First-principles data

## CuAu-ordered AlGaN₂ in P4̄m2, -1.5% isotropic strain within the (110) plane
PBEsol results
unit-cell parameter a: 3.144 Å
c-axis length: 4.356 Å
ρ_calc: 4.813 g/cm3
avg. NN distance r_NN: 1.900 Å
minimum first-shell coordination distance d_min of N: 1.887 Å
maximum distance from N to its first-shell neighbors: 1.939 Å

## WMoTe₄ in P6̄m2, pressure: 3 GPa
PBE+D3(BJ) results
unit-cell parameter a: 3.442 Å
c-axis length: 13.33 Å
ρ_calc: 9.594 g/cm3
avg. NN distance r_NN: 2.699 Å
mean W-site bond distance (CN = 6): 2.704 Å

## MnKBO₃ in P6₃/mmc
PBE+U results
unit-cell parameter a: 5.378 Å
c-axis length: 5.896 Å

## CoFeB₂ in Amm2, uniaxial strain ∥ [100]: -1%
PBE results
unit-cell parameter a: 2.972 Å
b lattice parameter: 2.883 Å
c-axis length: 7.331 Å
ρ_calc: 7.212 g/cm3
avg. NN distance r_NN: 1.965 Å
minimum first-shell coordination distance d_min of B: 1.826 Å

## Al₄ZnAg₂Pd in Amm2
PBEsol results
unit-cell parameter a: 8.207 Å
b lattice parameter: 2.956 Å
c-axis length: 10.32 Å
ρ_calc: 6.572 g/cm3
avg. NN distance r_NN: 2.631 Å
minimum first-shell coordination distance d_min of Ag: 2.778 Å

## alpha-cristobalite GeO₂ in P4₁2₁2, -1.2% isotropic strain within the (001) plane
PBEsol results
unit-cell parameter a: 4.921 Å
c-axis length: 7.226 Å
ρ_calc: 3.972 g/cm3
avg. NN distance r_NN: 1.754 Å
minimum first-shell coordination distance d_min of O: 1.754 Å
maximum distance from O to its first-shell neighbors: 1.756 Å
experiment: unstrained GeO2 (phase not stated): density = 4.28 g/cm³; unstrained GeO2 (α-cristobalite type, P41212): a = 4.99, c = 7.06 Å

## cubic PbTiO3 in Pm-3m
PBEsol results
unit-cell parameter a: 3.918 Å
ρ_calc: 8.367 g/cm3
avg. NN distance r_NN: 2.121 Å
shortest Pb–X distance (X any atom): 2.771 Å
experiment: a = 3.96 Å (cubic perovskite); PbTiO3 (P4mm): density = 7.94 g/cm³

## CoMnCsF₅ in Imma
PBE+U results
unit-cell parameter a: 6.689 Å
b lattice parameter: 7.811 Å
c-axis length: 10.84 Å

## SnCdZn₃Ag₃ in Pmm2
PBEsol results
unit-cell parameter a: 3.098 Å
b lattice parameter: 8.505 Å
c-axis length: 5.414 Å
ρ_calc: 8.740 g/cm3
avg. NN distance r_NN: 2.726 Å
minimum first-shell coordination distance d_min of Sn: 3.016 Å

## B2 IrAl in Pm-3m, at 8 GPa
r²SCAN results
unit-cell parameter a: 2.965 Å
ρ_calc: 13.97 g/cm3
avg. NN distance r_NN: 2.567 Å
minimum first-shell coordination distance d_min of Ir: 2.567 Å
maximum distance from Ir to its first-shell neighbors: 2.567 Å
relative change in volume ΔV/V_0: -2.921 %
experiment: IrAl (Pm-3m) at ambient pressure: a = 2.983 Å (powder); IrAl (Pm-3m) at ambient pressure: density = 13.709 g/cm³ (X-ray)

## Bi₂Sr₄PN in Amm2
r²SCAN results
unit-cell parameter a: 5.640 Å
b lattice parameter: 4.087 Å
c-axis length: 21.47 Å
ρ_calc: 5.460 g/cm3
avg. NN distance r_NN: 2.877 Å

## AlScIn₂N₄ in Cm
r²SCAN results
unit-cell parameter a: 12.46 Å
b lattice parameter: 3.412 Å
c-axis length: 5.923 Å
ρ_calc: 5.330 g/cm3
avg. NN distance r_NN: 2.010 Å
lattice angle β of the conventional cell: 117.8 °

## Cs4Cr2O5 in C2/c
PBE+U results
unit-cell parameter a: 7.782 Å
b lattice parameter: 18.05 Å
c-axis length: 7.734 Å
lattice angle β of the conventional cell: 104.1 °

## SnNbS₄, freestanding sheet, uniaxial ΔL/L_0 = +1.5% along the in-plane direction orthogonal to a shortest lattice vector
PBEsol results
unit-cell parameter a: 3.483 Å
b lattice parameter: 6.500 Å
avg. NN distance r_NN: 2.487 Å
thickness t measured between outermost atomic centres: 2.862 Å
minimum first-shell coordination distance d_min of S: 2.467 Å
maximum distance from S to its first-shell neighbors: 2.641 Å

## BiGaPd₃S₂ in R3̄m
PBE results
unit-cell parameter a: 5.691 Å
c-axis length: 14.53 Å
ρ_calc: 8.091 g/cm3
avg. NN distance r_NN: 2.538 Å
minimum first-shell coordination distance d_min of Bi: 2.927 Å
maximum distance from Bi to its first-shell neighbors: 2.927 Å

## ZrP₂S₆ in Fdd2, +2.4% isotropic strain within the (100) plane
PBEsol results
unit-cell parameter a: 7.666 Å
b lattice parameter: 11.80 Å
c-axis length: 22.36 Å
ρ_calc: 2.268 g/cm3
avg. NN distance r_NN: 2.087 Å
minimum first-shell coordination distance d_min of Zr: 2.554 Å